Computed values

Ba6SnNb4O18 (R-3m); DFT-HSE06; theoretical E$_{g}$: 4.77 eV
Hg1 K2 Sb2 Sr1 (Pmc2$_{1}$, No. 26); HSE06 with spin-orbit coupling; HSE06 band gap including spin-orbit coupling: 0.31 eV; VB-edge spin splitting Δ$_{v}$ from HSE06: 0.000 meV; Rashba spin-orbit coupling parameter at the top of the valence band in HSE06: 0.02 eV Å; Rashba-like share of the spin pattern at the top of the valence band (HSE06 hybrid functional): 0.00 %; CBM spin splitting (HSE06): 1 meV; HSE06 k-linear spin-splitting coefficient at the CBM: 0.26 eV Å
Bi2 F4 O1 (P$\bar{1}$, No. 2); r²SCAN+rVV10; density: 8.39 g/cc; formation energy with respect to competing phases: 27 meV per atom; cohesive energy E$_{c}$: 4.02 eV atom⁻¹
alpha-PbO2-type GeO2 (Pbcn); DFT-r2SCAN; theoretical E$_{g}$: 2.81 eV [expt.: GeO2 (rutile, P42/mnm): band gap 4.68 eV (10 K, optical absorption)]
Al4 B4 Mo1 W3 (Imm2, No. 44); Meep, on r²SCAN; wire-grid polarizer extinction ratio at 365 nm: 53.5 dB; transmittance of the wire-grid polariser at a wavelength of 365 nm: 58 %
W5Al3 (P4/mmm), (110) surface; DFT-r2SCAN; E$_{surf}$: 1.88 J/m2
Cs2 Ge3 Hf1 O9 (P2$_{1}$2$_{1}$2$_{1}$, No. 19); r²SCANh; formation enthalpy: -2.33 eV atom⁻¹
Fe1 S1 Se1 (P2$_{1}$3, No. 198), (210) slab, non-spin-polarized; r²SCAN+rVV10; E$_{surf}$: 1.54 J/m2
SnBiPSe (R3m), (10-14) surface; DFT-r2SCAN; E$_{surf}$: 0.32 J/m2
Cu2 Li4 O1 (P4/nmm, No. 129), (111) slab; DFT-r2SCAN; E$_{surf}$: 1.12 J/m2
Ba1 Ga2 N4 Zn2 (P4$_{2}$/m, No. 84); DFT-r2SCAN; modulus of rigidity: 73 GPa; E-modulus: 186 GPa
Ga2 O3 (R$\bar{3}$, No. 148); DFT-HSE06; theoretical E$_{g}$: 4.25 eV [expt.: Ga2 O3 (β, C2/m): band gap 4.8 eV (298 K)]